First-principles data

HSE06 gives Rb5LiSb2 (P63/mmc) a computed Eg^dir of 0.94 eV, a computed band gap in the presence of spin-orbit coupling of 0.75 eV and a computed Eg^dir (with SOC) of 0.78 eV.
HSE06 predicts that high-temperature germanium(IV) selenide has a computed Eg^dir of 2.44 eV and a computed band gap in the presence of spin-orbit coupling of 2.40 eV. Experimentally, it has a band gap of 2.5 eV (crystalline) and a band gap of 2.74 eV (at an unstated temperature).
GW (G0W0 from r²SCAN) predicts that NaSi2N3 (Cmc2_1) has a computed Eg^dir of 6.64 eV, a QP renormalization factor Z_VBM of 0.80 and a Z_CBM of 0.84.
r2SCAN predicts that LiMnIrH6 (F-43m) has a computed Eg^dir of 3.11 eV and a computed band gap in the presence of spin-orbit coupling of 2.51 eV.
r²SCAN+rVV10 predicts that ordered CaAs0.5P0.5 (R3m) has a computed Eg^dir of 0.51 eV.
HSE06 predicts that C16H17NO3S (P-1) has a computed Eg^dir of 3.86 eV and a computed band gap in the presence of spin-orbit coupling of 3.86 eV.
HSE06 predicts that InCrF4 (C2/c) has a computed Eg^dir of 2.03 eV.
HSE06 predicts that Cd2PtO4 (Pbam) has a computed Eg^dir of 2.15 eV, a computed band gap in the presence of spin-orbit coupling of 2.04 eV and a computed Eg^dir (with SOC) of 2.15 eV.
HSE06 predicts that BaY2PdO5 (P4/mbm) has a computed Eg^dir of 4.06 eV and a computed band gap in the presence of spin-orbit coupling of 3.89 eV.
HSE06 predicts that K3Hg2CdF9 (P-3m1) has a computed Eg^dir of 3.46 eV, a computed band gap in the presence of spin-orbit coupling of 2.97 eV and a computed Eg^dir (with SOC) of 3.35 eV.
r²SCAN+rVV10 predicts that Sb5O7F (C2/m) has a computed Eg^dir of 3.04 eV and a computed band gap in the presence of spin-orbit coupling of 2.94 eV.
HSE06 gives TlSrI3 (Cmcm) a computed Eg^dir of 4.29 eV, a computed band gap in the presence of spin-orbit coupling of 3.69 eV and a computed Eg^dir (with SOC) of 3.83 eV.